Computed values

ordered In0.2Sc0.8N (I4/m, tetragonal) was studied in PET-MAD-S 1.6 (machine-learned potential), where its bulk modulus equals 187 GPa.
Co3Fe (Pm-3m, cubic) was studied in MACE-MPA-0 (machine-learned potential), where its bulk modulus equals 146 GPa.
In the lab, Ag2Te (monoclinic beta-Ag2Te, P21/c) shows a bulk modulus of 66.48 GPa (powder, 300 K, high-pressure XRD). Ag2Te (Cmce, orthorhombic) was studied in r2SCAN, where its bulk modulus equals 60 GPa.
Within PET-OMat-S (machine-learned potential), Heusler MnCo2Ge is found to have a bulk modulus of 201 GPa.
In experiments on Ge (Fd-3m), the bulk modulus is 77 GPa (experimental reference value). hexagonal-diamond Ge (P63/mmc) was studied in CHGNet 0.3.0 (machine-learned potential), where its bulk modulus equals 50 GPa.
In experiments on HgO (Pnma), the bulk modulus is 44 GPa (powder, high-pressure X-ray diffraction). Within MACE-MPA-0 (machine-learned potential), HgO (P6_3mc, hexagonal) is found to have a bulk modulus of 82 GPa.
Cu2MnN2 (P-3m1, trigonal) was studied in SevenNet-l3i5 (machine-learned potential) (remark: doubtful: it relaxed to a cell whose proportions differ from the given one's by over 8%), where its bulk modulus equals 216 GPa.
CaCd2Sb2 (P-3m1, trigonal) was studied in PBE, where its bulk modulus equals 39 GPa.